First-principles data

[r²SCAN+rVV10] GaMgSbTe (space group #160): volume = 31 Å³ per atom
[PBE+U] CrLi2MnO4 (space group #15): volume = 9 Å³ per atom
[DFT-r2SCAN] ISbTe (space group #62): volume = 38 Å³ per atom [measured: ISbTe (C2/m): volume 34.63 Å³/atom (diffraction)]
[DFT-r2SCAN] α-GeTe (space group R3m): volume = 28 Å³ per atom [measured: GeTe (Fm-3m): volume 26.81 Å³/atom (diffraction)]
[r²SCANh] B13Li3N14 (space group #7): volume = 10 Å³ per atom
[DFT-r2SCAN] K7Ni4S2Cl6 (space group Cmmm): volume = 22 Å³ per atom
[r²SCAN+rVV10] Br2CrI (space group #12): volume = 29 Å³ per atom
[DFT-r2SCAN] O6P2Sr (space group #5): volume = 14 Å³ per atom [measured: O6P2Sr (P21/c): volume 13.76 Å³/atom (diffraction)]